Simulation summary

Fe4Co in Fmmm, +1% biaxial strain in the (001) plane by DFT (PBEsol) → net magnetic moment μ 2.3 μB/atom
orthorhombic FeTl2MgF6 in Cmmm, orthorhombic by DFT (r2SCAN) → net magnetic moment μ 0.4 μB/atom
rhombohedral CoNiO2 in R-3m, rhombohedral, on the lattice of PtCoO2 by DFT (PBEsol) (remark: doubtful) → net magnetic moment μ 0.1 μB/atom
tetragonal SnZnMn6C2 in P4/mmm, tetragonal by DFT (PBEsol) → net magnetic moment μ 0.8 μB/atom; vs experiment: MnSn0.166667Zn0.166667C0.333333 (alloy, Pm-3m): saturation moment per atom 0.192 μB (1.8 K, isothermal magnetization M(H))
orthorhombic Zn2AgPt2Gd in Imm2, orthorhombic, -1.2% biaxial strain in the (001) plane by DFT (PBE) → net magnetic moment μ 1.2 μB/atom
cubic strontium ferrate(IV), on the lattice of BaFeO3 by DFT (PBEsol) → net magnetic moment μ 0.7 μB/atom; vs experiment: unstrained SrFeO3 (Pm-3m): saturation moment per atom 0.7 μB (in a saturating field, 4 K, pulsed-field magnetization along [111])
CrNbS4, sheet, on the lattice of CrNbSe4 by DFT (PBE) → net magnetic moment μ 0.5 μB/atom
FeCo6 in Cmcm by DFT (PBEsol) → net magnetic moment μ 1.7 μB/atom
rhombohedral NiRh in R-3m, rhombohedral, on the lattice of CoNi by DFT (r2SCAN) → net magnetic moment μ 0.6 μB/atom
orthorhombic NiPtCoMn in Imma, orthorhombic, -3% biaxial strain in the (001) plane, other dimensions held by WC → net magnetic moment μ 1.1 μB/atom
monoclinic NiFe3O6 in Pc, monoclinic by DFT (r2SCAN) → net magnetic moment μ 0.0 μB/atom
trigonal Pb2Co2RuMn in P-3m1, trigonal by DFT (LDA) → net magnetic moment μ 0.9 μB/atom
orthorhombic AgCo3 in Pmmm, orthorhombic, +1.5% biaxial strain in the (001) plane by DFT (PBEsol) → net magnetic moment μ 1.3 μB/atom
orthorhombic iron monoboride in Pnma, orthorhombic, +2.4% uniaxial strain along [010], other dimensions held by WC → net magnetic moment μ 0.6 μB/atom; vs experiment: unstrained FeB (Pnma): saturation moment per atom 0.56 μB (extrapolated to 0 K)
GdAl3BC2 in P63mc by PBE+U → net magnetic moment μ 1.0 μB/atom
Mn3NiCu2Al6 in P2/m, at 1.5 GPa by DFT (PBEsol) → net magnetic moment μ 0.5 μB/atom
chromium(III) chloride, freestanding sheet, +1.5% biaxial strain in its plane by DFT (PBEsol) → net magnetic moment μ 0.8 μB/atom
tetragonal Cr2La2SrO7 in I4/mmm, tetragonal by DFT (r2SCAN) → net magnetic moment μ 0.0 μB/atom
tetragonal SnRuSr2O6 in I4/m, tetragonal by WC → net magnetic moment μ 0.2 μB/atom
trigonal Cu2NiCo2 in P3m1, trigonal by DFT (PBEsol) (remark: doubtful) → net magnetic moment μ 0.8 μB/atom
orthorhombic NiScKF6 in Imma, orthorhombic by PBE+U → net magnetic moment μ 0.0 μB/atom
orthorhombic Co3Cu in Cmmm, orthorhombic, on the lattice of IrCo3 by DFT (PBE) → net magnetic moment μ 1.3 μB/atom
orthorhombic Ni5Fe5Y2 in Amm2, orthorhombic, +3% biaxial strain in the (001) plane by DFT (PBE) → net magnetic moment μ 1.2 μB/atom
Fe5Co4Pd in P4/mmm, +0.5% biaxial strain in the (001) plane by DFT (PBEsol) → net magnetic moment μ 2.1 μB/atom